Task: estimate the GW (G₀W₀@PBEsol) result for orthorhombic Zn$_{3}$MgO$_{4}$ (No. 38) (-3.6% uniaxial deformation along [010]).
Answer: computed electronic band gap 2.48 eV
Experimentally, Mg0.25Zn0.75O (alloy, wurtzite, P63mc) has a band gap of 3.8 eV (film, 300 K, optical absorption).

Q: What does PBE0@PBE give for B2 cesium iodide?
A: The computed electronic band gap is 5.36 eV.
In experiments on it, the band gap is 6.37 eV.

Q: What does GGA-PBE give for cubic In$_{2}$MnO$_{4}$ (No. 227)?
A: The computed electronic band gap is 0.21 eV.

Q: What does LDA (VWN) give for hexagonal NbW$_{3}$S$_{8}$ (No. 187) (biaxially strained by +3% in the (0001) plane)?
A: The computed electronic band gap is 0.00 eV.

Q: What does MS2 give for orthorhombic GaIn$_{3}$P$_{4}$ (No. 38) (in the unit cell of In$_{3}$GaAs$_{4}$)?
A: The computed electronic band gap is 0.49 eV.
Measurements on In0.75Ga0.25P (P63mc) find a band gap of 1.6 eV (nanostructure, 10 K, photoluminescence assigned to band-to-band emission).

Q: What does HSE06@PBE give for ZrSiC2 (P3m1) (-1.6% biaxial strain in the (0001) plane)?
A: The computed electronic band gap is 1.54 eV.

Q: What does PBE0@PBE give for ZnSiN2 (P3m1) (+0.75% shear strain between [11-20] and [1-100])?
A: The computed electronic band gap is 2.72 eV.

Task: estimate the GGA-PBE result for WTeMoO9 (P3m1) (+4.5% shear strain between [0001] and [1-100]).
Answer: computed electronic band gap 1.43 eV

Task: estimate the HSEsol result for a sheet of InGaSe2.
Answer: computed electronic band gap 2.52 eV

Task: estimate the GGA-PBEsol result for anatase (titanium dioxide) (biaxially strained by +3% in the (100) plane).
Answer: computed electronic band gap 2.20 eV
In experiments on unstrained TiO2 (anatase, I41/amd), the band gap is 3.2 eV.

Task: estimate the PBE0@PBE result for monoclinic HfSi$_{2}$N$_{4}$ (No. 9).
Answer: computed electronic band gap 3.86 eV

Task: estimate the r²SCAN+rVV10 result for monoclinic Ni$_{2}$PdCoGe$_{4}$ (No. 6).
Answer: computed electronic band gap 0.00 eV

Task: estimate the BLYP+D3 result for Mg2Zn3O5 (R3m) (-2.4% biaxial strain in the (0001) plane, other dimensions held).
Answer: computed electronic band gap 1.58 eV
In the lab, Zn0.6Mg0.4O (alloy, wurtzite, P63mc) shows an optical gap of 4.35 eV (film, 298 K, direct-gap plot, excitonic edge, barrier layer, optical transmittance).

Q: What does GW (G₀W₀@PBE) give for KNaCl2 (P-3m1)?
A: The computed electronic band gap is 7.81 eV.

Q: What does HSE give for Ti2Si3C5 (P3m1) (+1% uniaxial strain along [0001])?
A: The computed electronic band gap is 1.88 eV.

Task: estimate the PBE+D3(BJ) result for trigonal SnVSe$_{4}$ (No. 156) (at p = 1.5 GPa).
Answer: computed electronic band gap 0.00 eV

Q: What does GGA-PBEsol give for rhombohedral MgGeN$_{2}$ (magnesium germanium nitride) (No. 160) ((0001)-plane biaxial strain: +2%, cell clamped out of plane)?
A: The computed electronic band gap is 0.00 eV.
Measurements on MgGeN2 (Pna21) find a band gap of 4.28 eV (film, optical transmittance).

Q: What does HSE06@PBE give for monoclinic AgLiP$_{2}$S$_{6}$ (No. 5) ((010)-plane biaxial strain: -1.5%, cell clamped out of plane)?
A: The computed electronic band gap is 2.33 eV.

Task: estimate the GGA-PBEsol result for InB5N6 (Cm).
Answer: computed electronic band gap 0.69 eV

Q: What does mBJ give for TiWO5 (C2) (on the lattice of HfWO5)?
A: The computed electronic band gap is 2.69 eV.

Q: What does RPBE give for monoclinic ZrSi$_{2}$CGe$_{2}$ (No. 8)?
A: The computed electronic band gap is 0.00 eV.

Q: What does GGA-PBEsol give for tetragonal Ga$_{2}$FeTe$_{4}$ (No. 111) ((001)-plane biaxial strain: +3%, cell clamped out of plane) (remark: not the ground state)?
A: The computed electronic band gap is 0.00 eV.

Q: What does LAK give for cubic ZnMg$_{3}$O$_{4}$ (No. 215)?
A: The computed electronic band gap is 3.41 eV.

Q: What does HSE06@PBE give for Al4Te2SeS (P3m1) (at 0.5 GPa)?
A: The computed electronic band gap is 1.47 eV.

Q: What does PBE+D3(BJ) give for trigonal GaIn$_{2}$As$_{3}$ (No. 156) (in the unit cell of In$_{2}$GaSb$_{3}$)?
A: The computed electronic band gap is 0.00 eV.

Task: estimate the PBE+SOC result for orthorhombic MoWN$_{2}$ (No. 25) (biaxially strained by -0.5% in the (010) plane).
Answer: computed electronic band gap 0.00 eV

Q: What does PBE0@PBE give for rhombohedral Sn$_{2}$ZnCdO$_{6}$ (No. 146) (+3.6% shear, axes [0001] and [11$\bar{2}$0])?
A: The computed electronic band gap is 3.36 eV.

Task: estimate the HSE06@PBE result for trigonal Zn$_{3}$HgCd$_{2}$Te$_{6}$ (No. 156) (P3m1-type order, 20% pairs of dissimilar atoms).
Answer: computed electronic band gap 1.20 eV

Task: estimate the GGA-PBE result for InAlSb2 (Pmn21).
Answer: computed electronic band gap 0.19 eV

Task: estimate the HSE06@PBE result for monoclinic W$_{2}$SnCdO$_{8}$ (No. 3).
Answer: computed electronic band gap 2.59 eV

Q: What does PBE0@PBE give for rock-salt ZnO (Fm-3m)?
A: The computed electronic band gap is 3.42 eV.
Experimentally, ZnO (P63mc) has a band gap of 3.37 eV (300 K).

Task: estimate the GGA-PBEsol result for orthorhombic NbTiSiGe (No. 47) (+2% uniaxial deformation along [001]).
Answer: computed electronic band gap 0.00 eV